Crystal & Space group & System & Functional & Remark & Theoretical direct band gap [eV] & expt. \\
\hline
CdHgMg2Se4 & Pmm2 & +3% shear strain between [010] and [100] & HSE06@PBE & - & 1.712 & - \\
Zn3SSeTe & P3m1 & - & r2SCAN0 & - & 2.237 & - \\
tetragonal Y3In2GaN6 & P4mm, #99 & - & HSE03 & - & 1.250 & - \\
cubic ordered Cd0.75Zn0.25S & P-43m, #215 & - & HSE06@PBE & - & 2.306 & - \\
rock-salt YN & - & - & r²SCAN & - & 1.015 & smallest direct gap = 1.45 eV (powder, optical absorption edge) \\
β-Si3N4 & P63/m & +1.6% biaxial strain in the (0001) plane, other dimensions held & mBJ & - & 5.698 & unstrained Si3N4 (Fd-3m): band gap = 5.05 eV \\
rhombohedral Mg6WTeO12 & R-3, #148 & - & HSE06@PBE & - & 5.366 & - \\
zinc-blende GaP & F-43m, #216 & +2% equibiaxial strain in (110) & GW (G₀W₀@PBE) & - & 2.330 & unstrained GaP (zincblende, F-43m): smallest direct gap = 2.78 eV (300 K) \\
tetragonal Na3V6N11 & P4bm, #100 & -2% uniaxial deformation along [100] & PBE0 & - & 2.812 & - \\
rhombohedral BiAlO3 & R-3c, #167 & at 2 gigapascals & WC & - & 2.617 & - \\
rhombohedral Tl3SbTe3 & R3m, #160 & - & PBEsol0 & - & 1.643 & - \\
hexagonal KS & P63/mmc, #194 & - & GGA-PBEsol & - & 1.561 & - \\
C40 CrSi2 & P6222, #180 & +3% uniaxial deformation along [0001] & GGA-PBE & - & 0.589 & unstrained CrSi2 (P6222): smallest direct gap = 0.67 eV (optical absorption) \\
monoclinic ordered Ge0.5Si0.5O2 & P21, #4 & -1.5% equibiaxial strain in (001) & HSE06@PBE & - & 6.109 & - \\
trigonal Ga3P2As & P3m1, #156 & - & PBE0 & - & 3.041 & - \\
trigonal ordered Al0.5Ga0.5CuO2 & P-3m1, #164 & - & GGA-PBEsol & - & 2.115 & - \\
matlockite (PbFCl) & P4/nmm, #129 & -0.75% equibiaxial strain in (001) & LDA & - & 3.231 & unstrained PbFCl (P4/nmm): band gap = 5.2 eV (single crystal, reflection spectroscopy) \\
orthorhombic Sc2AlN3 & Immm, #71 & - & GW (G₀W₀@PBE) & - & 2.754 & - \\
corundum-type Mg4Ta2O9 & - & -1.5% equibiaxial strain in (11-20) & GGA-PBEsol & - & 4.175 & - \\
W2Mo2STe7 & Pm & +1% uniaxial strain along [100] & HSE06@PBE & - & 1.202 & - \\
B1 BaSe & - & - & HSE06@PBE & - & 2.979 & smallest direct gap = 3.66 eV (NaCl type, single crystal, 2 K, direct gap at X point) \\
SnS2 & Fd-3m & +2% uniaxial strain along [110] & r²SCAN & - & 1.507 & unstrained SnS2 (CdI2 type, P-3m1): smallest direct gap = 2.88 eV (single crystal, forbidden direct transitions, optical absorption) \\
α-GeS & - & +1% uniaxial deformation along [010] & r²SCAN & - & 1.428 & unstrained GeS (Pnma): smallest direct gap = 1.59 eV (single crystal, 295 K, photoreflectance) \\
SnGeSi2O8 & Cmm2 & -3% uniaxial strain along [100] & revTPSS & - & 2.444 & - \\
α-quartz SiO2 & P3221, #154 & -1.2% equibiaxial strain in (10-10) & AM05 & - & 5.895 & unstrained SiO2 (P42/mnm): optical gap = 8.75 eV (single crystal, 290 K, optical absorption threshold) \\
orthorhombic ordered Ga0.75Al0.25N & Amm2, #38 & +2% uniaxial deformation along [010] & GW (G₀W₀@PBE) & - & 3.259 & Ga0.75Al0.25N (alloy, P63mc): band gap = 3.95 eV (film, 106 nm, 300 K, spectroscopic ellipsometry) \\
monoclinic BiSbS3 & C2/m, #12 & - & r²SCAN & - & 0.438 & - \\
orthorhombic CaMgAsBr & Pmm2, #25 & - & HSE & - & 2.009 & - \\
TiSiO4 & Cmmm & -0.5% biaxial strain in the (001) plane & HSE & - & 2.665 & - \\
rhombohedral CuSbOSe & R3m, #160 & at 4 gigapascals & WC+SOC & doubtful: the gap is so narrow that the bands may be crossed or inverted & 0.956 & - \\
B20 RuGe & P213, #198 & at 2 gigapascals & BLYP & doubtful: the gap is so narrow that the bands may be crossed or inverted & 0.136 & RuGe (B20 cubic, P213) at ambient pressure: band gap = 0.15 eV (ceramic, electrical resistivity) \\
GeHfO4 & Cmmm & - & GGA-PBE & - & 1.505 & - \\